With PET-OMAD-S (machine-learned potential), we obtain for N3 Sn1 [R-3m, no. 166] an enthalpy of formation of 0.70 eV per atom.

With DFT-PBEsol, we obtain for Ca1 Ge2 [P-3m1, no. 164] an enthalpy of formation of -0.51 eV per atom.

Calculations on Cu1 Ir1 [P-3m1, no. 164] with DFT-PBEsol yield an enthalpy of formation of 0.11 eV per atom.

Calculations on Al4As3P [P-43m] with PET-OMat-S (machine-learned potential) yield an enthalpy of formation of -0.51 eV per atom.

Calculations on NbTiMo2 [Fm-3m] with DFT (LDA) yield an enthalpy of formation of -0.12 eV per atom.

Calculations on C2 Hf2 Mo1 N1 [I4mm, no. 107] with DFT (LDA) (remark: doubtful: it includes the strain energy of another functional's geometry) yield an enthalpy of formation of -1.10 eV per atom.

With SevenNet-l3i5 (machine-learned potential), we obtain for As1 Lu1 O3 [R-3c, no. 167] an enthalpy of formation of -2.11 eV per atom.

With DFT-PBEsol, we obtain for B1 In3 P4 [P-43m, no. 215] an enthalpy of formation of -0.06 eV per atom.

Calculations on ordered Na₀.₇₅Li₀.₂₅Br [Pm-3m, no. 221] with DFT-PBEsol yield an enthalpy of formation of -1.66 eV per atom.

With DFT-r2SCAN, we obtain for ZrTi2TaN4 [P4mm] an enthalpy of formation of -1.68 eV per atom.

With DFT-PBE, we obtain for CsCl-type MgRh [Pm-3m, no. 221] an enthalpy of formation of -0.45 eV per atom.

With WC, we obtain for Au1 Ga1 Pd1 Sb1 [P3m1, no. 156] an enthalpy of formation of -0.24 eV per atom.

With DFT-r2SCAN, we obtain for Hf1 N1 Ru1 [P3m1, no. 156] an enthalpy of formation of -0.55 eV per atom.

With DFT-r2SCAN, we obtain for Ag1 Cu2 Ir1 [P3m1, no. 156] an enthalpy of formation of 0.18 eV per atom.

Calculations on I1 O3 Rb1 [R3m, no. 160] with DFT (LDA) (remark: doubtful: it includes the strain energy of another functional's geometry) yield an enthalpy of formation of -1.22 eV per atom.

With PET-OMAD-S (machine-learned potential), we obtain for Hg1 S2 Te1 Zn2 [P3m1, no. 156] an enthalpy of formation of -0.42 eV per atom.

With PET-OMAD-S (machine-learned potential), we obtain for MgZnSe2 [R3m] an enthalpy of formation of -0.93 eV per atom.

Calculations on ordered Sc₀.₂₅Ga₀.₅In₀.₂₅N [Cmmm, no. 65] with DFT (LDA) (remark: doubtful: it includes the strain energy of another functional's geometry) yield an enthalpy of formation of -0.67 eV per atom.

With SCAN, we obtain for P6 Y1 [Pm-3m, no. 221] an enthalpy of formation of 0.99 eV per atom.

With DFT-PBE, we obtain for L12 NbIr₃ an enthalpy of formation of -0.60 eV per atom.

With r²SCAN+rVV10, we obtain for Zr2Ir [I4/mcm] (remark: doubtful: it includes the strain energy of another functional's geometry) an enthalpy of formation of -0.72 eV per atom.

Calculations on Au2AgIn [P3m1] with PET-OMAD-S (machine-learned potential) yield an enthalpy of formation of 0.01 eV per atom.

Calculations on Ta2PtAl5 [P4/mmm] with PET-OMAD-S (machine-learned potential) yield an enthalpy of formation of -0.31 eV per atom.

With DFT-PBEsol, we obtain for Li2MoO4 [Fd-3m] an enthalpy of formation of -2.22 eV per atom. As measured, Li2MoO4 (R-3) has a formation enthalpy of -1520 kJ/mol (298.15 K, National Bureau of Standards evaluation of thermochemical measurements).

Calculations on Ge1 Mo1 W1 [P3m1, no. 156] with DFT-r2SCAN yield an enthalpy of formation of 0.40 eV per atom.

Calculations on Si1 V1 W1 [F-43m, no. 216] with PBE+rVV10L yield an enthalpy of formation of 0.57 eV per atom.

Calculations on Al1 Ir2 W1 [P4/mmm, no. 123] with PET-MAD-S 1.6 (machine-learned potential) yield an enthalpy of formation of -0.64 eV per atom.

Calculations on ordered Ta₀.₂₅Nb₀.₇₅RuSb [P-43m, no. 215] with PET-OMAD-S (machine-learned potential) yield an enthalpy of formation of -0.39 eV per atom.

Calculations on Mo1 N3 Nb2 [P-6m2, no. 187] with PET-OMAD-S (machine-learned potential) yield an enthalpy of formation of -1.08 eV per atom.

Calculations on A-type Y₂O₃ with DFT-PBE (remark: doubtful: it includes the strain energy of another functional's geometry) yield an enthalpy of formation of -3.53 eV per atom. When Y2O3 (Ia-3) is measured, the formation enthalpy is -1900 kJ/mol (298 K).

With DFT-PBEsol, we obtain for C2 Hf1 Nb1 [R-3m, no. 166] an enthalpy of formation of -0.84 eV per atom.

Calculations on half-Heusler HfNiSn [F-43m] with SCAN yield an enthalpy of formation of -0.77 eV per atom.